Calculated properties

| Crystal | Symmetry | Functional | Result | experiment |
|---|---|---|---|---|
| trigonal SrZn<sub>2</sub>P<sub>2</sub> | P-3m1 | DFT-LDA | theoretical electronic band gap 0.68 eV | optical gap 1.7 eV (an indirect gap, at an unstated temperature, from a diffuse-reflectance Tauc plot, on a powder) |
| monoclinic Sc<sub>2</sub>CrN<sub>3</sub> | C2/m | r2SCAN meta-GGA | ΔH<sub>f</sub> -1.71 eV per atom | - |